The (112̄0) facet of As2 Ca1 Ga2 [#166] (8.1 Å film) was studied in DFT-PBE, where its electron affinity equals 3.5 eV.

A substitutional C impurity at the N site (C_N) (site 1 of 4) in Ge1 N4 Si2 [#11] (12.5% C) was studied in r2SCAN+rVV10, where its calculated widest gap near the Fermi level equals 1.828 eV and its calculated gap between filled and empty levels equals 0.000 eV.

A sheet of In2TeSe [R3m] (2 layers) was studied in PBEsol+D3(BJ) (remark: doubtful), where its ionization energy equals 5.0 eV.

An isolated sheet of Sb2 Se2 Sn1 Te2 [#160] (1 layer) was studied in rVV10 (remark: doubtful), where its ionization energy equals 4.7 eV.

Within DFT-PBEsol, the (101) facet of As2 Ba1 Co2 [#139] (7.3 Å film) is found to have a work function of 3.8 eV.

Within SevenNet-l3i5 (machine-learned potential), the (110) facet of C2 Ti1 V1 [#123] (6.3 Å film) is found to have a surface energy of 1.8 J/m2.

The (010) facet of Cd1 Na1 Sb1 [#62] (4.7 Å film) was studied in MACE-MPA-0 (machine-learned potential), where its surface energy equals 0.4 J/m2.

A substitutional Sc impurity at the Ti site (Sc_Ti) (next to 5 Ge, 5 Si and 4 Ti) in Ge1 Si1 Ti1 [#3] (25% Sc) was studied in DFT (LDA), where its density of states within about 0.4 eV of the Fermi level equals 0.453 states/eV per atom.

A neutral S vacancy defect (Vac_S) (site 1 of 6) in ferroelectric SnPS₃ (40-atom cell, from the pure elements) was studied in DFT (LDA) (remark: doubtful: it includes the strain energy of another functional's geometry), where its defect formation energy equals 1.3 eV.

The (112̄0) facet of B2 N1 P1 [#160] (7.2 Å film) was studied in DFT-HSE06, where its electron affinity equals 4.4 eV.

P1 Sb1 Sn1 Zn1 [#9] was studied in MACE-MPA-0+D3(BJ) (machine-learned potential), where its energy of mixing from ZnSnSb2 and ZnSnP2 in the I-42d structure equals 18.20 meV/atom.

The (100) surface of rutile GeO2 [P42/mnm] (11.1 Å film) was studied in DFT-PBEsol, where its electron affinity equals 6.3 eV.

An isolated sheet of Fe1 I2 (under +0.5% of biaxial strain in its plane) was studied in DFT-r2SCAN (remark: not the ground state), where its work function equals 5.1 eV.

Within HSE06@PBE, the (100) facet of Al2 In1 P3 [#119] (7.9 Å film) is found to have a calculated band gap of 2.0 eV.

Within DFT-PBEsol, Li substituting for Zn in Mg3ZnO4 [Pmm2] (under +0.75% of biaxial strain in the (010) plane ({0001} on the underlying hexagonal axes), 1 in 4) is found to have a lattice constant a of 3.518 Å, a lattice constant b of 4.169 Å, a lattice constant c of 6.070 Å, a mean distance from the doped site to its 5 nearest neighbours of 2.098 Å and a change in volume per atom of -0.935 %.

The (100) facet of ordered AlP₀.₂As₀.₈ [#44] (4.0 Å film) was studied in DFT-PBE, where its surface energy equals 0.6 J/m2.

The (111) facet of cuprite-type Ag₂O (10.7 Å film) was studied in HSE06+D3(BJ)-ATM, where its electron affinity equals 3.9 eV.

A substitutional P impurity at the Te site (P_Te) (next to 1 Cu and 3 Ga) in Cu1 Ga1 Te2 [#160] (12.5% P) was studied in DFT-PBEsol (remark: doubtful: the average over energy may be far from the value at the Fermi level itself, and can even change the other way), where its density of states within about 0.4 eV of the Fermi level equals 0.191 states/eV per atom.

Hf2 O8 Sn1 Ti1 [#156] was studied in DFT-PBEsol, where its hole mass (harmonic mean over directions) equals 1.570 m_e.

Within rVV10, WMoPt2 [Pmm2] is found to have a density of states within about 0.4 eV of the Fermi level of 0.644 states/eV per atom.

Within DFT-PBEsol, the (112̄0) facet of O2 Pb1 Sn1 [#160] (7.6 Å film) is found to have an electron affinity of 3.3 eV.

Within r2SCAN+D3(BJ), ordered AgBr₀.₇₅Cl₀.₂₅ [#215] is found to have an energy of formation of -0.5 eV/atom.

A substitutional I impurity at the Se site (I_Se) (next to 3 Mo) in Cr1 Mo1 S2 Se2 [#156] (12.5% I) was studied in DFT-PBE (remark: doubtful: the moment doesn't fit the electron count, so bands are partly filled on this k-mesh), where its calculated gap between filled and empty levels equals 0.000 eV.

Within DFT-PBEsol, As2 Mg3 [#224] is found to have a volume of 23 Å³/atom. When it is measured, the volume is 22.70 Å³/atom (diffraction).